Computed values

At the r2SCAN meta-GGA level, a two-dimensional crystal of ReWSe₄ shows a work function of 4.87 eV. According to DFT-LDA, LiI (space group Fm-3m) (at 1 GPa) has a volume of 23.6 Å³/atom. In the lab, LiI (Fm-3m) at ambient pressure shows a volume of 27.00 Å³/atom (diffraction). At the DFT (PBE) level, CoWP (space group Pnma) (+1% biaxial strain in the (001) plane) shows a lattice constant a of 5.844 Å, a lattice constant b of 3.791 Å, a lattice constant c of 6.694 Å, a density of 12.26 g/cm³, a mean distance to the nearest neighbour of 2.259 Å and a shortest distance from P to its first shell of neighbours of 2.201 Å. According to PBE0@PBE, trigonal MoWS₂Te₂ (space group P3m1) ((0001)-plane biaxial strain: -1.5%) has a computed band gap of 1.19 eV. According to r2SCAN meta-GGA, orthorhombic SbBN₂ (space group Amm2) has a computed band gap of 0.00 eV. At the DFT (PBE) level, tetragonal Tl₂CaSi₂ (space group P4mm) ((110)-plane biaxial strain: -1%) shows a volume of 29.6 Å³/atom. According to DFT (PBE), monoclinic ordered Hf₀.₅Ti₀.₅Se₂ (space group Pc) has a formation energy of -1.02 eV/atom. At the DFT (PBE) level, tetragonal NbHf₂Pb₃O₉ (space group P4/mmm) shows a volume of 14.1 Å³/atom. According to DFT-LDA, cubic GaMo₆As (space group Pm3̄) (remark: doubtful) has a density of states within about 0.2 eV of the Fermi level of 0.462 states/eV per atom. At the r2SCAN meta-GGA level, ThGa2 (space group I41/amd) (+1.6% biaxial strain in the (001) plane) shows an energy relative to the unstrained cell of 7.035 meV/atom and a mean in-plane stress, positive in tension of 3.093 GPa. At the DFT-LDA level, orthorhombic ordered SnS₀.₇₅Se₀.₂₅ (space group Imm2) (cell parameters taken from Pb₄S₃Se) shows a hole mass (harmonic mean over directions) of 0.146 m_e. At the DFT (PBEsol) level, hexagonal In₂CdGeO₆ (space group P6̄m2) (pressure: 7.5 GPa) shows a density of states within about 0.2 eV of the Fermi level of 0.087 states/eV per atom. According to DFT (PBE), monoclinic Cd₄SiS₆ (space group Cc) has a hole mass (harmonic mean over directions) of 1.124 m_e. At the Stillinger-Weber (force field) level, CdZnTe2 (space group P3m1) (remark: without LO-TO splitting) shows a highest zone-center phonon frequency of 265 cm-1. At the PET-OMat-S (machine-learned potential) level, orthorhombic H₂MnFeO₄ (space group Pmc2₁) shows a lowest optical phonon at the zone centre (negative if imaginary) of -354.5 cm⁻¹. According to r2SCAN+rVV10, hexagonal Ga₂NBr (space group P6̄m2) has a computed smallest direct gap of 0.938 eV. At the LAK level, anti-CdI2-type Ti₂O (pressure: 6 GPa) shows a density of states within about 0.2 eV of the Fermi level of 0.304 states/eV per atom and a mean Fermi velocity of 4.256 10⁵ m/s. According to r2SCAN meta-GGA, Cd3F2Br4 (space group I4/mmm) has a mean electronic relative permittivity of 3.044. According to PET-MAD-S 1.6 (machine-learned potential), cubic TiO₂ (space group Fm3̄m) (remark: without LO-TO splitting) has a highest zone-center phonon frequency of 588 cm-1. Measurements on TiO2 (rutile, P42/mnm) find a highest zone-centre phonon of 826 cm⁻¹ (Raman). At the GFN1-xTB (tight binding) level, trigonal ordered CuCl₀.₅Br₀.₅ (space group P3m1) ((0001)-plane biaxial strain: +0.8%) shows a computed smallest direct gap of 1.825 eV. According to WC, hexagonal Fe₄MnV (space group P6̄m2) ((0001)-plane biaxial strain: +3%) (remark: doubtful) has a net magnetic moment of 1.31 μB/atom. According to SevenNet-l3i5+D3(BJ) (machine-learned potential), monoclinic InScY₆N₈ (space group C2/m) (shear strain of +5.4% between the [001] and [010] directions) has an energy relative to the unstrained cell of 12.70 meV/atom and a shear stress of 5.435 GPa. At the PBE+U level, orthorhombic MnK₃B₂O₆ (space group Pnnm) shows a net magnetic moment of 0.33 μB/atom. At the SevenNet-l3i5 (machine-learned potential) level, orthorhombic Sn₆Cr₂Ti (space group C222) shows a volume of 21.0 Å³/atom. At the DFT (PBEsol) level, O3-NaCoO2 (space group R-3m) (+2% uniaxial strain along [1-100]) (remark: doubtful) shows a hole mass (harmonic mean over directions) of 4.470 m_e. At the SevenNet-0 (machine-learned potential) level, Mg4ZnO5 (space group R-3m) shows a bulk modulus of 142 GPa. At the DFT (PBE) level, hexagonal ZnTe (space group P6₃mc) shows a volume of 29.5 Å³/atom. In the lab, it shows a volume of 27.59 Å³/atom (diffraction). According to MACE-MPA-0 (machine-learned potential), monoclinic V₄TiZrSi₁₂ (space group P2) (remark: without LO-TO splitting) has a highest zone-center phonon frequency of 419 cm-1. According to PET-OMat-S+D3(BJ) (machine-learned potential), demicheleite-(Br) (BiSBr) (+0.75% [010] uniaxial strain) has a volume of 26.9 Å³/atom. Experimentally, unstrained BiSBr (Pnma) has a volume of 26.00 Å³/atom (diffraction). According to r2SCAN meta-GGA, trigonal Al₃NSb₂ (space group P3m1) has a volume of 22.5 Å³/atom. At the DFT (PBE) level, β-Si₃N₄ (space group P6₃/m) ((0001)-plane biaxial strain: -1%) shows a strain normal to the (0001) plane of 0.426 %. At the rev-vdW-DF2 level, KLiTe (space group P4/nmm) (+1.5% biaxial strain in the (001) plane) shows an energy relative to the unstrained cell of 1.430 meV/atom and a mean in-plane stress, positive in tension of 0.567 GPa.